Formula & Symmetry & lab value & Theory & Atomic volume [A^3/atom] \\
\hline
RbErO2 & R-3m & volume 16.66 Å³/atom (diffraction) & DFT (PBEsol) & 16.4 \\